First-principles data

1. SnHf2O6 (C222, #21): DFT-PBEsol energy of formation -2.64 eV/atom
2. YFeCu (Imma, #74), -2% biaxial strain in the (001) plane: CHGNet 0.3.0 (machine-learned potential) energy relative to the unstrained cell 3.220 meV/atom, mean in-plane stress, positive in tension -1.601 GPa
3. VCo2 (P-3m1, #164): RPBE (remark: doubtful: it includes the strain energy of another functional's geometry) energy of formation 0.13 eV/atom
4. ScInN2 (R-3m, #166), +2% biaxial strain in the (10-10) plane: DFT-PBEsol strain normal to the (10-10) plane -1.153 %
5. ZrHf2SiO8 (Pm, #6): DFT-PBEsol volume 11.3 Å³/atom
6. C (carbon) (R-3m, #166), +1.2% biaxial strain in the (0001) plane: vdW-DF2 volume 9.3 Å³/atom; vs expt.: unstrained C (Fd-3m): volume 5.67 Å³/atom (diffraction)
7. Ga2CuIn (P4/mmm, #123): MACE-MPA-0 (machine-learned potential) (remark: doubtful: it relaxed to a cell whose proportions differ from the given one's by over 8%) elastic constant C11 67.36 GPa, elastic constant C12 56.83 GPa, elastic constant C13 48.24 GPa, elastic constant C33 49.48 GPa, elastic constant C44 -4.60 GPa
8. ZrS2 (zirconium disulfide), 2D sheet, +1.5% uniaxial strain along a shortest lattice vector: DFT-PBE electron affinity 5.24 eV
9. Zr10AlIn6Sn (P-31m, #162): TPSS density of states within about 0.4 eV of the Fermi level 0.974 states/eV per atom
10. In3GaSe4 (P3m1, #156), +1% biaxial strain in the (10-10) plane: MACE-MPA-0+D3(BJ) (machine-learned potential) volume 29.3 Å³/atom
11. β-indium(III) selenide (R-3m, #166): DFT (LDA) bulk modulus 44 GPa; vs expt.: In2Se3 (beta' (monoclinic, layered), C2/m): bulk modulus 41.7 GPa (powder, synchrotron XRD in diamond anvil cell)
12. NbMo3C2N2 (P3m1, #156), +3.6% biaxial strain in the (0001) plane: DFT (r2SCAN) strain normal to the (0001) plane -1.779 %